Q: What does DFT-PBEsol give for LaCaN4 in C2 (at the lattice parameters of SrLaN4)?
A: The density of states within about 0.2 eV of the Fermi level is 0.500 states/eV per atom, the Drude plasma energy (mean over directions) is 4.596 eV and the resistivity times mean free path, ρλ (mean over directions) is 12.23 10⁻¹⁶ Ω m².

Q: What does Tersoff (force field) give for SiGe in P6_3mc (+1% (10-10) biaxial strain, out-of-plane dimension fixed)?
A: The lowest optical phonon at the zone centre (negative if imaginary) is 86.70 cm⁻¹.

Q: What does MS2 give for TiCu2Pt in P4mm (remark: doubtful: it includes the strain energy of another functional's geometry)?
A: The formation energy is -0.3 eV/atom.

Task: estimate the r2SCAN+D4 result for CdCa2Te3 in P-3m1 (at the lattice parameters of Ca2MgTe3).
Answer: lowest optical phonon at the zone centre (negative if imaginary) 60.15 cm⁻¹, mean electronic relative permittivity 7.354, long-wavelength refractive index (mean over directions) 2.712 and birefringence (extraordinary less ordinary index) -0.039

Q: What does DFT-r2SCAN give for CoCrLa2O6 in R-3?
A: The energy of mixing from LaCoO3 and LaCrO3 in the R-3c structure is 36.28 meV/atom.

Task: estimate the DFT-PBEsol result for CsScO2 in R-3m.
Answer: lowest optical phonon at the zone centre (negative if imaginary) 68.53 cm⁻¹, mean electronic relative permittivity 4.620, mean lattice thermal conductivity at 300 K 5.511 W/(m K), lattice thermal conductivity across the c axis at 300 K 6.232 W/(m K), lattice thermal conductivity along the c axis at 300 K 4.068 W/(m K) and mean lattice thermal conductivity at 300 K with a single isotope of each element 5.511 W/(m K)

Q: What does r2SCAN+rVV10+SOC give for PdLaGe2Si in I4mm?
A: The density of states within about 0.2 eV of the Fermi level is 0.243 states/eV per atom.

Task: estimate the DFT-PBEsol result for LiRbS in P4/nmm (remark: without LO-TO splitting).
Answer: highest zone-center phonon frequency 394 cm-1

As measured, unstrained SnNi3 (P63/mmc) has a volume of 12.89 Å³/atom (diffraction).
Q: What does PET-OMAD-S (machine-learned potential) give for SnNi3 in P6_3/mmc (+0.8% biaxial strain parallel to (0001))?
A: The volume is 13 Å³/atom.

In experiments on Cu2MgSiSe4 (Pmn21), a = 7.953, b = 6.797, c = 6.507 Å (293 K, diffraction, on the paper's own axes) and the density is 4.676 g/cm³ (orthorhombic, single crystal, calculated from X-ray cell).
Task: estimate the DFT-r2SCAN result for wurtz-stannite Cu2MgSiSe4.
Answer: lattice constant a 7.955 Å, lattice constant b 6.782 Å, lattice constant c 6.514 Å, density 4.681 g/cm³, mean distance to the nearest neighbour 2.357 Å and shortest distance from Si to its first shell of neighbours 2.295 Å

Q: What does DFT-PBEsol give for Ga3AgLa2 in P3m1?
A: The bulk modulus is 68 GPa.

Task: estimate the SevenNet-l3i5 (machine-learned potential) result for GaTaO4 in Cmmm (+1% uniaxial strain along [010]).
Answer: energy relative to the unstrained cell 0.608 meV/atom and uniaxial stress, positive in tension 1.705 GPa